First-principles data

With r²SCAN, we obtain for GaAl4PSb4 in R3m (+1% biaxial strain in the (0001) plane) an average volume per atom of 27.9 Å^3/atom. Calculations on La6As2SbBi3 in C2/m (at 3 GPa) with PBEsol yield an average volume per atom of 31.1 Å^3/atom. Calculations on Ba4N2HCl in R-3m with HSE06 yield an average volume per atom of 25.8 Å^3/atom. Calculations on InRbSe in Cmcm (-1% uniaxial strain along [010]) with r²SCAN yield an average volume per atom of 33.6 Å^3/atom. With rVV10, we obtain for NiS in R-3m an average volume per atom of 16.5 Å^3/atom. As measured, NiS (R3m) has a volume of 14.02 Å³/atom (diffraction). With r²SCAN-L, we obtain for AuTa4C2As in P-6m2 an average volume per atom of 14.7 Å^3/atom. Calculations on NiLa in C2/m with HSE12 yield an average volume per atom of 26.4 Å^3/atom. With PBEsol, we obtain for AlMnV in I4mm an average volume per atom of 12.5 Å^3/atom.